DFT results

WC run on c-boron nitride, +1.2% uniaxial strain along [110] finished: reciprocal of the direction-averaged inverse hole effective mass = 0.572 m_e
DFT-PBEsol run on HfSiC2 (R3m) (remark: doubtful: the cell is unstable against strain in DFT) finished: elastic modulus C11 = 291.5 GPa, elastic modulus C12 = 97.86 GPa, elastic modulus C13 = 99.71 GPa, elastic modulus C33 = 373.8 GPa, elastic modulus C44 = -15.24 GPa
PET-OMat-S (machine-learned potential) run on calcium acetylide-I (I4/mmm), +3% uniaxial strain along [110], other dimensions held finished: energy difference ΔE with respect to the unstrained lattice = 3.836 meV/atom, longitudinal stress in uniaxial tension (+) or compression (−) = 2.455 GPa
HSE06@PBE run on beta-cristobalite silicon dioxide (I-42d), -3% biaxial strain in the (110) plane finished: computed Eg^dir = 7.952 eV [measured: unstrained SiO2 (P42/mnm): optical gap = 8.75 eV (single crystal, 290 K, optical absorption threshold)]
GFN1-xTB (tight binding) run on ordered Ge0.25Si0.75 (P-4m2), +3.6% biaxial strain in the (110) plane finished: atomic volume = 23.4 Å³/atom
PET-MAD-S 1.6 (machine-learned potential) run on ordered Sc0.5In0.5N (P4/mmm), +2.4% shear strain between [001] and [110] finished: energy difference ΔE with respect to the unstrained lattice = 2.961 meV/atom, shear stress σs = 3.264 GPa
rev-vdW-DF2 run on Pb3LaTe4 (Pm-3m) finished: formation enthalpy = -0.68 eV/atom
PBE+D2 run on AlN (aluminium nitride), +0.75% uniaxial strain along [11-20] finished: computed band-gap energy = 4.13 eV [measured: unstrained AlN (2H, P63mc): band gap = 6.2 eV (300 K)]
DFT (LDA) run on Pb2BaP2 (P-3m1) (remark: without LO-TO splitting) finished: highest phonon wavenumber at q = 0 (without LO–TO splitting) = 218 cm-1
optB88-vdW run on ScS (P63/mmc) finished: atomic volume = 18.2 Å³/atom [measured: ScS (Fm-3m): volume = 17.23 Å³/atom (diffraction)]
DFT-PBEsol run on NiRuGe2 (P4/mmm) finished: Debye temperature from elastic constants = 313.2 K
HSE06+D3(BJ) run on ZnBeSeTe (P3m1), -1% biaxial strain in the (0001) plane finished: computed band-gap energy = 2.46 eV
DFT-PBEsol run on CuNa2KO2 (I4mm), at 8 GPa (remark: doubtful) finished: effective mass of electrons = 0.93 m_e
DFT-PBEsol run on rock-salt ZrN (Fm-3m), -0.75% biaxial strain in the (001) plane finished: lowest Γ-point phonon frequency excluding acoustic modes (imaginary reported as negative) = 494.6 cm-1, e-ph resistivity at 300 K (I ∥ ab) = 10.34 uOhm cm, phonon-induced electrical resistivity in the c direction at 300 K = 11.51 uOhm cm, dimensionless electron–phonon coupling λel-ph = 0.676, electronic mean free path at T = 300 K = 6.335 nm [measured: unstrained ZrN (Fm-3m): electron–phonon coupling constant = 0.67; unstrained ZrN (fcc, Fm-3m): resistivity = 21 μΩ cm; unstrained ZrN (rock-salt, Fm-3m): resistivity = 13.6 μΩ cm (bulk, approximate)]
DFT-HSE06 run on diamond cubic Si (Fd-3m), at 6 GPa finished: computed Eg^dir = 3.345 eV [measured: Si (Fd-3m) at ambient pressure: smallest direct gap = 3.4 eV (298 K, at Γ)]
DFT-PBEsol run on ordered Zn0.75Cd0.25Te (P-43m) finished: atomic volume = 29.5 Å³/atom
DFT-PBEsol run on KH (potassium hydride) (Fm-3m) finished: B0 = 15 GPa [measured: bulk modulus = 15.6 GPa (powder, high-pressure X-ray diffraction)]
DFT-PBE run on TaMo2C2N (P-3m1) (remark: doubtful: it includes the strain energy of another functional's geometry) finished: formation enthalpy = -0.22 eV/atom
DFT-r2SCAN run on hcp metallic lithium (P6_3/mmc), +1.5% uniaxial strain along [0001] finished: room-temperature resistivity = 8.9 uOhm cm [measured: unstrained Li (Im-3m): resistivity = 8.55 μΩ cm (273 K, conductivity)]
PET-MAD-S 1.6 (machine-learned potential) run on CdSrSi (P-6m2) finished: G_Hill = 31.10 GPa, Young's modulus E in the Hill approximation = 75.91 GPa, elastic modulus C11 = 118.5 GPa, elastic modulus C12 = 33.91 GPa, elastic modulus C13 = 19.94 GPa, elastic modulus C33 = 55.33 GPa
DFT-PBE run on TiMgSe3 (R-3) (remark: without LO-TO splitting) finished: highest phonon wavenumber at q = 0 (without LO–TO splitting) = 289 cm-1
WC run on CABB double perovskite finished: polycrystalline Poisson's ratio ν (Hill average) = 0.337, polycrystalline longitudinal sound velocity = 2.859 km/s, transverse sound velocity vt of the polycrystalline aggregate = 1.417 km/s, Debye temperature from elastic constants = 144.2 K
PBE+D3(BJ) run on brucite MgH2O2 (P-3m1), +1% uniaxial strain along [11-20] (remark: doubtful) finished: shortest bond length from O to its first coordination sphere = 0.965 Å, distance from oxygen to the furthest atom in its first coordination sphere = 0.965 Å
DFT-PBEsol run on ordered Zn0.25Cd0.75Te (P-43m) finished: transverse sound velocity vt of the polycrystalline aggregate = 1.655 km/s, Debye temperature from elastic constants = 173.1 K